DFT results

Crystal; Space group; System; measured; Method; Remark; Result
Cr-Mo-Au compound Cr2MoAu12; I4/m, No. 87; -; -; DFT (LDA); -; magnetic moment 0.5 μB/atom
Ca-Pd-Au-In compound Ca2PdAu3In2; P3m1, No. 156; at 1 GPa; -; DFT (r2SCAN); -; "lattice constant a 4.677 Å; lattice constant c 9.091 Å; density 9.712 g/cm³; mean distance to the nearest neighbour 2.861 Å; shortest distance from Ca to its first shell of neighbours 2.986 Å; longest distance from Ca to its first shell of neighbours 3.520 Å"
double perovskite OsCuBa2O6; -; -1.5% biaxial strain in the (001) plane; -; DFT-PBEsol; -; "lattice constant a 5.501 Å; lattice constant c 8.750 Å; density 7.830 g/cm³; mean distance to the nearest neighbour 2.092 Å; shortest distance from O to its first shell of neighbours 1.907 Å; longest distance from O to its first shell of neighbours 2.016 Å"
U3O8; Cmmm; +2.25% biaxial strain in the (010) plane, other dimensions held; -; DFT-PBEsol; doubtful; "density of states within about 0.4 eV of the Fermi level 0.937 states/eV per atom; spin polarisation near the Fermi level 71.41 %"
Zr3WSe8; R-3m; -; -; rVV10; without LO-TO splitting; highest zone-center phonon 251 cm-1
mercuric sulfide; R3m, No. 160; -; -; Stillinger-Weber (force field); -; "shear modulus (Hill average) 24.23 GPa; Young's modulus (Hill average) 65.03 GPa; elastic constant C11 102.9 GPa; elastic constant C12 53.88 GPa; elastic constant C13 49.01 GPa; elastic constant C33 107.8 GPa"
NbTiPbBaO6; I4/mmm, No. 139; -; -; AM05; -; density of states within about 0.4 eV of the Fermi level 0.233 states/eV per atom
indium monosulfide; Pnnm, No. 58; +0.5% uniaxial strain along [001]; unstrained InS (orthorhombic, Pnnm): smallest direct gap 2.58 eV (single crystal, 10 K, optical absorption); r2SCAN50; -; theoretical smallest direct gap 4.965 eV
Ga2Al4P3Sb3; P-4m2; -; -; LAK; doubtful: it includes the strain energy of another functional's geometry; formation energy -0.4 eV/atom
Pt-Ni-Au compound PtNi6Au; P4/mmm, No. 123; -; -; DFT-PBEsol; -; formation energy 0.0 eV/atom
andalusite (Al2SiO5); -; +5.4% shear strain between [100] and [001]; unstrained Al2SiO5 (andalusite, Pnnm): band gap 9.2 eV (300 K, normal-incidence specular reflectance); DFT-PBEsol; -; theoretical band gap 4.8 eV
Sn2GeSiO8; I-4, No. 82; on the lattice of Ti2GeSiO8; -; DFT (LDA); -; theoretical band gap 2.5 eV
SnZrSSe3; -; 2D sheet, +2% uniaxial strain in its plane, at right angles to a shortest lattice vector; -; hybrid DFT (HSE06); doubtful; ionization potential 6.5 eV
Ag12Ga3Sn; P4/mmm; -; -; hybrid DFT (HSE06); -; theoretical band gap 0.0 eV
W-Ta compound WTa; Cmm2, No. 35; -; -; DFT (r2SCAN); -; "density 17.95 g/cm³; mean distance to the nearest neighbour 2.758 Å; lattice constant a 3.221 Å; lattice constant b 4.618 Å; lattice constant c 18.15 Å; mean distance from the Ta site to its 8 nearest neighbours 2.810 Å"
Nb2MoRu; P4/mmm; -; -; DFT (LDA); -; volume 16 Å³/atom